First-principles data

formula & symmetry & system & functional & remark & result & experimental value \\
\hline
CuSiSO$_{2}$ & Pmc2$_{1}$ & - & vdW-DF-C09 & - & electronic DOS in a window of about ±0.2 eV centered on the Fermi energy 0.456 states/eV per atom & - \\
PbSn$_{2}$Ca$_{3}$S$_{6}$ & C2/m & - & r2SCAN0 & - & V/N 24.2 A^3/atom & - \\
GaSc$_{2}$YN$_{4}$ & Cmmm & (001)-plane biaxial strain: -2.4%, cell clamped out of plane & r2SCAN & - & strain energy per atom 21.56 meV per atom; half-trace of the in-plane stress tensor (compression negative) -12.53 GPa & - \\
β-GaS & P6$_{3}$/mmc & applied [1-100]–[0001] shear of +3.6% & rVV10 & without LO-TO splitting & top zone-centre optical mode 344 cm^-1 & unstrained GaS (layered hexagonal, P63/mmc): highest zone-centre phonon 359 cm⁻¹ (Raman spectroscopy) \\
Zn$_{3}$HgSe$_{3}$Te & P3m1 & - & r2SCAN+rVV10 & - & V/N 25.3 A^3/atom & - \\
Zn3C & R-3m & - & HSE06 & - & electronic DOS in a window of about ±0.2 eV centered on the Fermi energy 0.277 states/eV per atom; avg. Fermi velocity v$_{F}$ 9.174 10⁵ m/s & - \\
Ni$_{2}$Nb & P6/mmm & - & r2SCAN & - & calculated density 9.069 g/cc; ⟨d$_{NN}$⟩ 2.458 Å; a 4.134 Å; lattice parameter c 2.601 Å; ⟨d⟩ from the Nb site to its 14 NNs 2.702 Å & - \\
TiCdSO$_{6}$ & P312 & - & PET-OMAD-S+D3(BJ) (machine-learned potential) & - & V/N 10.6 A^3/atom & - \\
PbS$_{2}$ & I4/mcm & constrained to the PbSe$_{2}$ lattice & r2SCAN & - & theoretical energy band gap 0.44 eV & - \\
VK$_{3}$O$_{4}$ & Imm2 & - & r2SCAN & - & theoretical E$_{g}$ (direct) 3.765 eV & - \\
HfSnS2 & R-3m & - & LDA & - & V/N 22.1 A^3/atom & - \\
Ga$_{2}$Si$_{4}$O$_{11}$ & P-1 & - & rVV10 & - & lowest zone-center optical phonon frequency (negative if imaginary) -162.5 cm^-1 & - \\
AuCs$_{2}$I & R-3m & - & SevenNet-0 (machine-learned potential) & - & V/N 55.7 A^3/atom & - \\
In$_{5}$As$_{4}$Sb & I-4 & - & MS-B86bl & doubtful: it includes the strain energy of another functional's geometry & heat of formation -0.20 eV atom⁻¹ & - \\
SnGe3S2Se2 & R3m & - & PBEsol & - & Voigt–Reuss–Hill shear modulus 31.55 GPa; E$_{Hill}$ 77.95 GPa; second-order elastic constant C$_{11}$ 111.1 GPa; second-order elastic constant C$_{12}$ 25.33 GPa; second-order elastic constant C$_{13}$ 32.67 GPa; second-order elastic constant C$_{33}$ 56.88 GPa & - \\
Al$_{2}$GaP$_{3}$ & P3m1 & -1.6% axial strain in the [0001] direction & r2SCAN & - & strain energy per atom 2.866 meV per atom; stress along the uniaxial loading direction (positive for tension) -2.703 GPa & - \\
Al3As2Sb & Imm2 & - & PBEsol+D3 & doubtful: it includes the strain energy of another functional's geometry & heat of formation -0.30 eV atom⁻¹ & - \\
Ca2SSe & R3m & - & PET-OMAD-S (machine-learned potential) & - & V/N 24.0 A^3/atom & - \\
Pt$_{5}$Ta & C2/m & - & r2SCAN & - & heat of formation -0.56 eV atom⁻¹ & - \\
SnPb$_{4}$S$_{3}$Se$_{2}$ & Imm2 & - & HSE06 & - & heat of formation -0.53 eV atom⁻¹ & - \\
sinoite (Si$_{2}$N$_{2}$O) & - & - & DD-r2SCANH & - & theoretical E$_{g}$ (direct) 8.154 eV & - \\
In$_{7}$N$_{2}$P$_{4}$As & R3m & - & PET-MAD-S 1.6 (machine-learned potential) & - & V/N 22.9 A^3/atom & - \\
Zn$_{2}$TeSe & P-4m2 & - & PBEsol & - & frequency of the highest optical mode at Γ in the computed cell 197.4 cm^-1; excess enthalpy over a mechanical mixture of F-43m ZnTe and F-43m ZnSe 22.93 meV per atom & - \\
Ag$_{8}$Re & I4/mmm & - & r2SCAN+rVV10 & - & V/N 16.9 A^3/atom & - \\